Simulation summary

Formula; Symmetry; System; measured; Method; Remark; Result
orthorhombic AuC₄P₃; Ima2; -; -; rev-vdW-DF2; -; DOS near E_F (about ±0.4 eV) 0.134 states/eV per atom
SrSnO3; P63mc; at 15 GPa; SrSnO3 (Pnma) at ambient pressure: volume 13.07 Å³/atom (diffraction); r2SCAN+rVV10+SOC; -; mean atomic volume 13.1 A^3/atom
tetragonal AgBaPO₄; I-4; -; -; mBJ; -; electron effective mass m* 0.69 m_0
cubic SnCr₇; Pm-3; -; -; r2SCAN+rVV10; -; DOS near E_F (about ±0.2 eV) 0.957 states/eV per atom
orthorhombic NiFe₃; Immm; -; -; PBEsol+SOC; -; "DOS near E_F (about ±0.2 eV) 1.079 states/eV per atom; largest local spin magnetic moment μ_spin 2.546 μ_B; maximum absolute m_orb over all atomic sites 0.056 μ_B"
trigonal NiCuRh₄Ru₆; P3m1; -; -; r²SCAN; -; "mass density 11.89 g/cm3; avg. NN distance r_NN 2.604 Å; lattice constant a 2.689 Å; c lattice constant 25.43 Å; mean bond length between the Rh site and its 12 nearest neighbours 2.675 Å"
ScTiNO2; Imma; -; -; PBEsol; -; "lowest Γ-point phonon frequency excluding acoustic modes (imaginary reported as negative) -298.9 1/cm; R at 589 nm 34.58 %; real part of the complex refractive index at 589 nm 3.629; extinction coefficient at 589 nm 0.872; real part of the complex refractive index at 193 nm 2.053; extinction coefficient at 193 nm 1.740"
trigonal CrCsSO₆; P312; lattice parameters set to CsMoSO₆ values; -; PBEsol; -; net magnetization 0.11 μ_B/atom
orthorhombic Pb₃BeS₃Se; Pmmm; -; -; PET-MAD-S 1.6 (machine-learned potential); -; ΔE_f -0.45 eV atom⁻¹
orthorhombic HfSrBaS₄; Cmmm; +1% biaxial strain parallel to (001), zero out-of-plane strain; -; vdW-DF3-opt2; doubtful; orientationally averaged effective hole mass (harmonic average) 0.861 m_0
NbMo3SSe7; Pm; -; -; GFN1-xTB (tight binding); doubtful: it relaxed to a cell whose proportions differ from the given one's by over 8%; DOS near E_F (about ±0.4 eV) 0.430 states/eV per atom
hexagonal PtZr₃Hf₃Sb₂; P-62m; -; -; mBEEF; -; ΔE_f -0.83 eV atom⁻¹